Simulation summary

PET-OMAD-S (machine-learned potential) run on eta-AuSn4 [Ccce, No. 68] finished: volume = 24.8 Å³ per atom [lab value: AuSn4 (Aea2): volume 24.84 Å³/atom (diffraction)]
MACE-MPA-0 (machine-learned potential) run on TiNi5 [F-43m, No. 216] finished: volume = 11.9 Å³ per atom
PET-OMat-S (machine-learned potential) run on TaVCN [P31m, No. 157], -0.75% [11-20] uniaxial strain finished: volume = 10.1 Å³ per atom
PBEsol+U run on Au2TiMoO6 [P4/mmm, No. 123] finished: volume = 11.9 Å³ per atom
GFN1-xTB (tight binding) run on indium nitride [P-6m2, No. 187] finished: volume = 15.2 Å³ per atom [lab value: InN (P63mc): volume 15.39 Å³/atom (diffraction)]
PBE+U run on Na4Cr3CoO8 [P2/m, No. 10] finished: volume = 10.4 Å³ per atom
LDA run on 4H-zinc sulfide, -0.8% (10-10) biaxial strain finished: volume = 18.8 Å³ per atom [lab value: unstrained ZnS (4-layer polytype, P63mc): volume 19.81 Å³/atom (diffraction)]
rigid-ion Morse (force field) run on MgZn2O3 [Cm, No. 8], 50% unlike-species pairs, Cm ordering finished: volume = 11.8 Å³ per atom
SevenNet-l3i5 (machine-learned potential) run on Nb4AsP3 [Pmm2], +0.75% uniaxial strain along [010] finished: volume = 16.7 Å³ per atom
PBE run on AuVC2O6 [R-3] finished: volume = 11.3 Å³ per atom
PBEsol run on Hf2TaCN2 [Pm, No. 6] finished: volume = 11.3 Å³ per atom
PET-OMat-S (machine-learned potential) run on ZrTiN2 [P4/mmm, No. 123] finished: volume = 11.0 Å³ per atom
PBEsol run on In2AsAl2N5 [R3m] finished: volume = 13.0 Å³ per atom
MACE-MPA-0 (machine-learned potential) run on MgZnSSe [P3m1] finished: volume = 23.6 Å³ per atom
PET-OMat-S (machine-learned potential) run on PtPd3Si4 [Pm, No. 6] finished: volume = 15.2 Å³ per atom
PET-OMAD-S (machine-learned potential) run on YSc2InN4 [P2/m, No. 10], +3.6% (001) biaxial strain finished: volume = 12.9 Å³ per atom
PBE+U run on Eu12Fe6Au [Im-3, No. 204] finished: volume = 30.5 Å³ per atom
PBE run on Ta2O5 [Pbam] finished: volume = 17.6 Å³ per atom [lab value: Ta2O5 (Pmmm): volume 12.73 Å³/atom (diffraction)]
PBEsol run on Mg2ZnCdO4 [P-4m2, No. 115], +2% [110] uniaxial strain finished: volume = 12.9 Å³ per atom
PET-OMat-S (machine-learned potential) run on Ti3C2 MXene [P63/mmc, No. 194], at 2 GPa finished: volume = 12.2 Å³ per atom
PBE+U run on GdCr6Ge6 [P6/mmm, No. 191] finished: volume = 14.6 Å³ per atom
PET-OMat-S (machine-learned potential) run on Cu2AgIn [F-43m] finished: volume = 15.9 Å³ per atom
MACE-MPA-0 (machine-learned potential) run on Pt4S7Te [R3m, No. 160] finished: volume = 21.8 Å³ per atom
PBE run on Ni2GaAs [Pmn21, No. 31] finished: volume = 13.8 Å³ per atom
MEAM (force field) run on B2 CoFe [Pm-3m] finished: volume = 11.7 Å³ per atom [lab value: volume 11.66 Å³/atom (diffraction)]
PBE run on Zn4SSeTe2 [P3m1, No. 156] finished: volume = 25.7 Å³ per atom
PBEsol run on Au2PdIn3Sn6 [Cm, No. 8], +0.75% (100) biaxial strain finished: volume = 25.0 Å³ per atom
r2SCAN run on SrPd2As2 [I4/mmm, No. 139], at 4 GPa finished: volume = 19.1 Å³ per atom
EAM (force field) run on Fe2CoCu [Pmmm] finished: volume = 11.7 Å³ per atom
PBE+D4 run on Sr2Hg2CTe [P-6, No. 174], at 1.5 GPa finished: volume = 25.8 Å³ per atom
PET-MAD-S 1.6 (machine-learned potential) run on Cd3Zn5 [Pmm2, No. 25], at 9 GPa finished: volume = 15.5 Å³ per atom
PBE+D3(BJ) run on CuInBr4 [C2/m, No. 12], at 1.5 GPa finished: volume = 25.2 Å³ per atom